{"formula": "PrTi₂Ir₂", "sg": "I4/mmm", "xc": "DFT-r2SCAN", "highest Γ-point phonon frequency without LO–TO splitting [cm^-1]": 285, "lowest optical phonon frequency [cm^-1]": 95, "RMS phonon frequency [cm^-1]": 174}
{"formula": "CaCu₂As₂", "sg": "I4/mmm", "xc": "DFT-r2SCAN", "highest Γ-point phonon frequency without LO–TO splitting [cm^-1]": 197, "lowest optical phonon frequency [cm^-1]": -57}
{"formula": "Sr₂MgGe₂O₇", "sg": "P-42₁m", "xc": "DFT-r2SCAN", "highest Γ-point phonon frequency without LO–TO splitting [cm^-1]": 861, "dominant Raman peak position (120–400 cm⁻¹ window) [cm^-1]": 245, "Raman scattering efficiency of the strongest peak in the 120–400 cm⁻¹ range [10⁻⁹ per cm and steradian]": 30.2, "Raman area ratio A_peak/A_total (strongest peak within 120–400 cm⁻¹ over full spectrum) [%]": 15, "total Raman scattering efficiency in the 120–400 cm⁻¹ range (excluding LO modes) [10⁻⁹ per cm and steradian]": 60.5}
{"formula": "LiMgVO₄", "sg": "Cmcm", "xc": "r2SCAN+rVV10", "highest Γ-point phonon frequency without LO–TO splitting [cm^-1]": 922, "dominant Raman peak position (700–1400 cm⁻¹ window) [cm^-1]": 899, "Raman scattering efficiency of the strongest peak in the 700–1400 cm⁻¹ range [10⁻⁹ per cm and steradian]": 185.3, "Raman area ratio A_peak/A_total (strongest peak within 700–1400 cm⁻¹ over full spectrum) [%]": 35, "total Raman scattering efficiency in the 700–1400 cm⁻¹ range (excluding LO modes) [10⁻⁹ per cm and steradian]": 271.6}
{"formula": "YAgCr₂O₈", "sg": "I-4m2", "xc": "DFT-r2SCAN", "highest Γ-point phonon frequency without LO–TO splitting [cm^-1]": 936, "relative contribution of the strongest band to the total infrared intensity [%]": 48, "IR intensity of the strongest mode [km/mol per formula unit]": 4012, "total integrated infrared absorption intensity per unit volume [km/mol per Å³]": 52.60, "frequency ω of the phonon with the highest infrared intensity [cm^-1]": 871}
{"formula": "Mn₂AlC", "sg": "P6₃/mmc", "xc": "DFT-r2SCAN", "highest Γ-point phonon frequency without LO–TO splitting [cm^-1]": 615}
{"formula": "TiMoC₂", "sg": "R-3m", "xc": "DFT-r2SCAN", "highest Γ-point phonon frequency without LO–TO splitting [cm^-1]": 727, "lowest optical phonon frequency [cm^-1]": 138, "RMS phonon frequency [cm^-1]": 426}
{"formula": "HgAu2SnS4", "sg": "I-42m", "xc": "r2SCAN+rVV10", "highest Γ-point phonon frequency without LO–TO splitting [cm^-1]": 319, "bulk modulus from hydrostatic compression [GPa]": 70}
{"formula": "MnFe₃O₅", "sg": "Cmcm", "xc": "r2SCAN+U", "highest Γ-point phonon frequency without LO–TO splitting [cm^-1]": 634, "relative contribution of the strongest band to the total infrared intensity [%]": 23, "IR intensity of the strongest mode [km/mol per formula unit]": 1780, "total integrated infrared absorption intensity per unit volume [km/mol per Å³]": 85.60, "frequency ω of the phonon with the highest infrared intensity [cm^-1]": 299}
{"formula": "NO₃Br", "sg": "P2₁2₁2₁", "xc": "r2SCAN+D4", "highest Γ-point phonon frequency without LO–TO splitting [cm^-1]": 1607, "area of the most intense Raman band as a percentage of the total spectral area [%]": 32}
{"formula": "MnAs₂O₆", "sg": "P-31m", "xc": "DFT-r2SCAN", "highest Γ-point phonon frequency without LO–TO splitting [cm^-1]": 735, "relative contribution of the strongest band to the total infrared intensity [%]": 44, "IR intensity of the strongest mode [km/mol per formula unit]": 2732, "total integrated infrared absorption intensity per unit volume [km/mol per Å³]": 65.57, "frequency ω of the phonon with the highest infrared intensity [cm^-1]": 534}
{"formula": "K₂Cu(CO₃)₂", "sg": "Fdd2", "xc": "r2SCAN+U", "highest Γ-point phonon frequency without LO–TO splitting [cm^-1]": 1547, "relative contribution of the strongest band to the total infrared intensity [%]": 40, "IR intensity of the strongest mode [km/mol per formula unit]": 2613, "total integrated infrared absorption intensity per unit volume [km/mol per Å³]": 42.86, "frequency ω of the phonon with the highest infrared intensity [cm^-1]": 1321}
{"formula": "Y₄Ni₁₃C₄", "sg": "Cmmm", "xc": "DFT-r2SCAN", "highest Γ-point phonon frequency without LO–TO splitting [cm^-1]": 1363, "lowest optical phonon frequency [cm^-1]": 70, "in-phase vibration frequency of Y and its periodic replicas [cm^-1]": 149.1}
{"formula": "CaCuAs", "sg": "P6₃/mmc", "xc": "DFT-r2SCAN", "highest Γ-point phonon frequency without LO–TO splitting [cm^-1]": 250, "lowest optical phonon frequency [cm^-1]": 82, "in-phase vibration frequency of Ca and its periodic replicas [cm^-1]": 168.9}
{"formula": "BaFeF₄", "sg": "Cmc2₁", "xc": "DFT-r2SCAN", "highest Γ-point phonon frequency without LO–TO splitting [cm^-1]": 488, "relative contribution of the strongest band to the total infrared intensity [%]": 21, "IR intensity of the strongest mode [km/mol per formula unit]": 296, "total integrated infrared absorption intensity per unit volume [km/mol per Å³]": 15.59, "frequency ω of the phonon with the highest infrared intensity [cm^-1]": 209}
{"formula": "Bi2WO6", "sg": "Aea2", "xc": "DFT-r2SCAN", "highest Γ-point phonon frequency without LO–TO splitting [cm^-1]": 986, "strength of the most intense infrared absorption line from 770 to 1250 cm⁻¹, normalised to the whole-spectrum total [%]": 1, "integrated molar absorption coefficient of the strongest IR line from 770 to 1250 cm⁻¹ [km/mol per formula unit]": 66, "volume-normalized sum of IR mode intensities from 770 to 1250 cm⁻¹ [km/mol per Å³]": 0.953, "position of the strongest infrared absorption line in the range 770 to 1250 cm⁻¹ [cm^-1]": 797, "experiment": "Bi2WO6 (orthorhombic Aurivillius, Pca21): highest zone-centre phonon 816 cm⁻¹ (powder, 300 K, Raman)"}
{"formula": "Pd3P", "sg": "Pnma", "xc": "DFT-r2SCAN", "highest Γ-point phonon frequency without LO–TO splitting [cm^-1]": 407, "lowest optical phonon frequency [cm^-1]": -13}
{"formula": "Al4CO4", "sg": "Cmc21", "xc": "r2SCAN+rVV10", "highest Γ-point phonon frequency without LO–TO splitting [cm^-1]": 923, "Raman scattering efficiency of the strongest peak in the 700–1400 cm⁻¹ range [10⁻⁹ per cm and steradian]": 2.83, "Raman area ratio A_peak/A_total (strongest peak within 700–1400 cm⁻¹ over full spectrum) [%]": 4, "total Raman scattering efficiency in the 700–1400 cm⁻¹ range (excluding LO modes) [10⁻⁹ per cm and steradian]": 14.8}
{"formula": "Sc₂V₄O₉", "sg": "P-3c1", "xc": "DFT-r2SCAN", "highest Γ-point phonon frequency without LO–TO splitting [cm^-1]": 640, "relative contribution of the strongest band to the total infrared intensity [%]": 24, "IR intensity of the strongest mode [km/mol per formula unit]": 4528, "total integrated infrared absorption intensity per unit volume [km/mol per Å³]": 117.11, "frequency ω of the phonon with the highest infrared intensity [cm^-1]": 457}
{"formula": "Sc₂ZrN₂", "sg": "Immm", "xc": "DFT-r2SCAN", "highest Γ-point phonon frequency without LO–TO splitting [cm^-1]": 517, "lowest optical phonon frequency [cm^-1]": 189, "RMS phonon frequency [cm^-1]": 345}
{"formula": "Cd2CP2O6Cl2·5H2O", "sg": "P-1", "xc": "r2SCAN+rVV10", "highest Γ-point phonon frequency without LO–TO splitting [cm^-1]": 3759, "dominant Raman peak position (120–400 cm⁻¹ window) [cm^-1]": 369, "Raman scattering efficiency of the strongest peak in the 120–400 cm⁻¹ range [10⁻⁹ per cm and steradian]": 23.2, "Raman area ratio A_peak/A_total (strongest peak within 120–400 cm⁻¹ over full spectrum) [%]": 5, "total Raman scattering efficiency in the 120–400 cm⁻¹ range (excluding LO modes) [10⁻⁹ per cm and steradian]": 123.4}
{"formula": "NaAg₄Ga₂", "sg": "I4/mmm", "xc": "DFT-r2SCAN", "highest Γ-point phonon frequency without LO–TO splitting [cm^-1]": 209, "lowest optical phonon frequency [cm^-1]": 40, "in-phase vibration frequency of Na and its periodic replicas [cm^-1]": 159.5}
{"formula": "Ag2HgSnTe2S2", "sg": "C2", "xc": "r2SCAN+rVV10", "highest Γ-point phonon frequency without LO–TO splitting [cm^-1]": 308}
{"formula": "CaMgZn4", "sg": "F-43m", "xc": "DFT-r2SCAN", "highest Γ-point phonon frequency without LO–TO splitting [cm^-1]": 221, "lowest optical phonon frequency [cm^-1]": 105, "in-phase vibration frequency of Ca and its periodic replicas [cm^-1]": 196.3}